Measurements on CoPt (P4/mmm) find an ordered moment of 1.7 μB (for Co, on a powder). L10 CoPt in P4/mmm (spins alternating (100) planes) was studied in LDA, where its density of electronic states g(E) within roughly 0.4 eV on either side of the Fermi level equals 1.649 states/eV per atom and its largest atomic spin magnetic moment equals 1.535 μB. HfZrTi2Se8 in Pmm2 (+3.6% shear strain between [100] and [010]) was studied in HSEsol, where its calculated minimum direct band gap equals 0.644 eV. Within r2SCAN, ordered Mg₀.₅Cd₁.₅CuO₃ in P3m1 is found to have a cell volume per atom of 14 Å^3/atom. Within PBE, CuGaF₄ in R-3m is found to have a formation enthalpy of -1.9 eV per atom. zirconium(IV) sulfide (ZrS₂) in Pca2₁ (7.5 GPa) was studied in r2SCAN, where its calculated minimum direct band gap equals 1.424 eV. Within PBEsol, IrNiAs in P4/nmm (remark: doubtful) is found to have a density of electronic states g(E) within roughly 0.2 eV on either side of the Fermi level of 0.138 states/eV per atom. Within r2SCAN, Sr₂NiSn₃O₉ in Fmm2 is found to have a magnetic moment of 0.1 Bohr magnetons per atom. HfTaTiVSi₈ in Cm (uniaxially strained by +2% along [010]) was studied in PBEsol, where its lattice parameter a equals 15.24 Å, its length of lattice vector b equals 3.617 Å, its lattice constant c equals 7.105 Å, its crystal density equals 6.544 g/cm³, its average nearest-neighbor distance equals 2.499 Å and its shortest Si nearest-neighbour distance equals 2.351 Å. In experiments on unstrained BaTe (Fm-3m), the volume is 42.62 Å³/atom (diffraction). rocksalt barium telluride (uniaxially strained by -1.2% along [001]) was studied in r2SCAN, where its cell volume per atom equals 44 Å^3/atom. Within PET-MAD-S 1.6 (machine-learned potential), Ga2AlAs2Bi in I-4m2 is found to have a lowest q = 0 optical phonon frequency ν_opt (minus sign if imaginary) of 60.75 cm-1. ordered Hf₀.₇₅Zr₀.₂₅S₂ in P-4m2 was studied in vdW-DF-C09, where its effective mass of electrons equals 0.47 m_e. Within PBE+D3(BJ), SnTiS₄ in P2/m (cell parameters taken from SnGeS₄) is found to have an average nearest-neighbor distance of 2.468 Å and an average distance from the Ti site to its 6 nearest neighbors of 2.452 Å. Within SCAN, AlB₂N₃ in Amm2 (4 GPa) is found to have a calculated VBM–CBM gap of 2.3 eV. Within LDA, GaAlO₃ in Pm-3m is found to have a formation enthalpy of -1.9 eV per atom. NaLi₂H₃ in P-3m1 (+2% uniaxial deformation along [11-20], cell otherwise fixed) was studied in GW (G₀W₀@PBE), where its calculated minimum direct band gap equals 5.849 eV. Mo2SeTe3 in P3m1 (+1% uniaxial strain along [0001]) was studied in GW (G₀W₀@PBE), where its calculated VBM–CBM gap equals 1.0 eV. ordered W₀.₅Mo₀.₅S₂ in Pm was studied in PBE+D3(BJ), where its density of electronic states g(E) within roughly 0.4 eV on either side of the Fermi level equals 0.310 states/eV per atom. FeO4 in C2/c was studied in r²SCAN+rVV10 (remark: doubtful), where its reciprocal of the direction-averaged inverse hole effective mass equals 2.767 m_e. Within PBE, BaGeSi3O9 in P-6c2 is found to have an effective mass of electrons of 0.51 m_e. Within PBEsol, TaCu2Al in P4mm is found to have a lowest q = 0 optical phonon frequency ν_opt (minus sign if imaginary) of 123.7 cm-1. Cs₄InNbBr₁₂ in R-3m was studied in optB88-vdW, where its formation enthalpy equals -1.7 eV per atom. Mg3SeTe2 in I-4m2 was studied in SevenNet-0 (machine-learned potential), where its bulk elastic modulus equals 38 GPa. Within PBE+D3(BJ), gold monobromide (AuBr) in P4₂/ncm ((001) in-plane biaxial strain of +1.2%) is found to have a calculated VBM–CBM gap of 1.6 eV. ordered Sc₀.₅Ga₀.₅BN₂ in P-42m (+1.6% uniaxial deformation along [110], cell otherwise fixed) was studied in SCAN, where its effective mass of electrons equals 1.00 m_e. TiSiO4 in Cmmm (-1.5% uniaxial strain along [100]) was studied in r²SCAN0, where its calculated minimum direct band gap equals 3.758 eV. In2GaAlO6 in R3 was studied in PBE (remark: doubtful: it includes the strain energy of another functional's geometry), where its formation enthalpy equals -1.9 eV per atom. A 2D sheet of MgZnAsCl (biaxial strain ε∥ = +1%) was studied in PBEsol+D3(BJ), where its calculated minimum direct band gap equals 1.136 eV. Al₃Cu in Pm-3m was studied in PBE, where its polarization-averaged intraband plasma energy equals 10.52 eV and its ρ0λ averaged over transport directions equals 6.113 10⁻¹⁶ Ω m². Experimentally, unstrained Li2SO4 (P21/c) has a volume of 11.70 Å³/atom (diffraction). β-lithium sulphate (uniaxially strained by -0.75% along [010]) was studied in MACE-MPA-0 (machine-learned potential), where its cell volume per atom equals 12 Å^3/atom. Within PBEsol, PbSnSTe in R3m ((0001) in-plane biaxial strain of -1.5%) is found to have an out-of-plane strain normal to (0001) of 1.626 %. A sheet of VMoSe2Te2 was studied in PBEsol+SOC (remark: doubtful: it includes the strain energy of another functional's geometry), where its formation enthalpy equals -0.4 eV per atom. CdAl₄O₇ in C2/c (uniaxially strained by +2.4% along [100]) was studied in WC (remark: doubtful), where its reciprocal of the direction-averaged inverse hole effective mass equals 1.454 m_e.